DFT results

Crystal	Symmetry	System	expt.	Method	Remark	Result
Ba6Lu2W3O18	No. 166	-	-	DFT (r2SCAN)	-	static εr 29.9
LiTaO3	No. 2	300 K	-	DFT (r2SCAN)	-	median phonon group velocity (heat-carrying modes, κ_max direction) 2.6 km/s; median lifetime of heat-carrying phonons along the direction of highest thermal conductivity 11 ps
NiRhTeO6	P42nm	-	-	r²SCAN+U	-	ΔEf -1.15 eV atom⁻¹
TiMnPtAl	F-43m	at 600 K	-	DFT (r2SCAN)	-	phonon thermal conductivity 8.4 W/(m·K); kL (no isotope scattering) 8.5 W/(m·K); lattice thermal conductivity at a grain size of 100 nm 5.7 W/(m·K); phonon thermal diffusivity Dph 2.8 mm²/s; isochoric heat capacity Cv 2.96 MJ/(m³ K); heat-capacity-weighted relative anharmonic linewidth (% of phonon frequency) 0.95
telluronevskite (Bi3TeSe2)	No. 164	-	-	r²SCAN+rVV10	-	percentage lattice strain Δa/a at 1% volume dilatation 0.12; axial strain εc (%) at a volume strain of 1% 0.75
Ag2InAlTe4	I-4	-	-	r²SCAN+rVV10	-	vibrational Helmholtz energy A_vib at 50 K 21 meV/atom; vibrational Helmholtz energy A_vib at 100 K 13 meV/atom; vibrational Helmholtz energy A_vib at 200 K -17 meV/atom; vibrational Helmholtz energy A_vib at 298 K -58 meV/atom; vibrational Helmholtz energy A_vib at 600 K -227 meV/atom; vibrational Helmholtz energy A_vib at 1000 K -511 meV/atom
chalcopyrite MgGeAs2	-	electron carriers	-	PBEsol on HSE06 bands	-	total DOS mass md* at T = 300 K 0.11 m_0; effective DOS N_eff (T = 300 K) 0.088 ×10¹⁹ per cm³; model-predicted Seebeck coefficient α at a doping level of 1e18 cm⁻³ and T = 300 K -180 μV K⁻¹; highest model-predicted power factor (PF) at 300 K 17 μW/(cm K²); electronic part of the relative permittivity (εel) 9.80; static relative permittivity 12.0
La2Co2O3Se2	No. 139	-	volume = 16.95 Å³/atom (diffraction)	DFT (r2SCAN)	-	volume 17.0 A^3/atom
CuAuF4	No. 2	-	-	DFT (r2SCAN)	without LO-TO splitting	highest Γ-point phonon frequency 512 cm-1
ScSe2	C2/m	-	-	DFT (r2SCAN)	-	rms vibrational amplitude of Sc in the a direction at 298 K 0.110 angstrom; root-mean-square displacement of scandium atoms along b at 298 K 0.098 angstrom; root mean square atomic displacement (Sc, ∥ c, 298 K) 0.093 angstrom; rms vibrational amplitude of Se in the a direction at 298 K 0.103 angstrom; root-mean-square displacement of selenium atoms along b at 298 K 0.104 angstrom; root mean square atomic displacement (Se, ∥ c, 298 K) 0.102 angstrom
Ag2PdO2	Immm	at 300 K	-	DFT (r2SCAN)	-	median phonon group velocity (heat-carrying modes, κ_max direction) 3.5 km/s; median lifetime of heat-carrying phonons along the direction of highest thermal conductivity 2.1 ps
Y4Zr3O12	No. 2	-	-	DFT (r2SCAN)	-	band center of the strongest IR absorption 340 cm-1; IR intensity of the most intense mode 2915 km/mol; total integrated IR intensity 20083 km/mol; highest polar LO phonon frequency 715 cm-1
RbBrO3	No. 160	-	-	DFT (r2SCAN)	-	maximum longitudinal piezoelectric stress coefficient 0.60 C/m2; maximum longitudinal piezoelectric strain coefficient 24.1 pC/N; largest shear piezoelectric strain coefficient 23.1 pC/N; absolute value of the hydrostatic piezoelectric charge coefficient 18.6 pC/N; max. longitudinal piezo voltage constant g 390 mV m/N; maximum piezoelectric coupling k² for the thickness mode 20.9 %
YCuSeS	P3m1	-	-	DFT (r2SCAN)	-	highest polar LO phonon frequency 345 cm-1
PrTm3S6	P21/m	-	-	DFT (r2SCAN)	-	volume 23.0 A^3/atom
IrIn2	No. 70	-	-	PBEsol with spin–orbit coupling	-	unscreened plasma frequency 3.8 eV; rms Fermi velocity 0.43 ×10⁶ m/s; electron–phonon coupling-weighted log-average phonon energy ħω_log 9.1 meV; coupling-weighted RMS phonon energy 11 meV; electron-phonon coupling constant λ times mean square phonon energy 76 meV²; λ-weighted median phonon energy 9.0 meV
Sr2Mn3(HPO4)2(PO4)2	No. 14	-	-	r²SCAN+U	-	rms vibrational amplitude of strontium along a single axis at T = 298 K 0.100 angstrom; rms vibrational amplitude of manganese along a single axis at T = 298 K 0.091 angstrom; rms vibrational amplitude of hydrogen along a single axis at T = 298 K 0.143 angstrom; rms vibrational amplitude of phosphorus along a single axis at T = 298 K 0.078 angstrom; rms vibrational amplitude of oxygen along a single axis at T = 298 K 0.108 angstrom
CsZn2HP2O8	Cmce	-	-	DFT (r2SCAN)	-	volume 14.6 A^3/atom
antiferroelectric Pb2MgWO6	-	-	-	DFT (r2SCAN)	without LO-TO splitting	highest Γ-point phonon frequency 859 cm-1
SiS2-type BeI2	-	-	refractive index = 1.954 (orthorhombic, at 589 nm, middle principal value)	hybrid DFT (HSE06)	-	electronic part of the relative permittivity (εel) 3.64; n 1.91; refractive index anisotropy (Δn) 0.130; below-gap reflectance 0.098; αe 11.4 Å³ per formula unit
NiIn2	No. 225	-	-	DFT (r2SCAN)	-	unscreened plasma frequency 7.8 eV; rms Fermi velocity 1.02 ×10⁶ m/s; electron–phonon coupling-weighted log-average phonon energy ħω_log 14 meV; coupling-weighted RMS phonon energy 16 meV; electron-phonon coupling constant λ times mean square phonon energy 65 meV²; λ-weighted median phonon energy 14 meV
BaSr2CrO5	I4/mcm	at 300 K	-	r²SCAN+U	-	grain-interior phonon thermal conductivity parallel to a at 100 nm grain size 1.6 W/(m·K); lattice thermal conductivity along the b axis within a single 100 nm grain 1.6 W/(m·K); lattice thermal conductivity along the c axis within a single 100 nm grain 1.5 W/(m·K)
ZrSe3	Cmcm	-	-	r²SCAN with spin–orbit coupling	The undoped crystal's own electrons and holes change the coefficient by 10 μV/K or more up to 10¹⁹ per cm³ at 600 K and up to 10²⁰ at 900 K, and the second set's often at heavier doping and lower temperature too. Those values, of which some even have their sign reversed, hang on the gap, and on giving electrons and holes the same relaxation time. r2SCAN usually makes a gap too narrow. HSE06 gives these bands a gap of 0.91 eV	σc/τ (undoped, 300 K) 0.00017 ×10¹⁸ per Ω m s; σc/τ (undoped, 600 K) 0.070 ×10¹⁸ per Ω m s; σc/τ (undoped, 900 K) 0.63 ×10¹⁸ per Ω m s
CsAu3S2	No. 164	-	-	r²SCAN+rVV10	-	rms vibrational amplitude of cesium along a single axis at T = 298 K 0.184 angstrom; rms vibrational amplitude of gold along a single axis at T = 298 K 0.171 angstrom; rms vibrational amplitude of sulfur along a single axis at T = 298 K 0.177 angstrom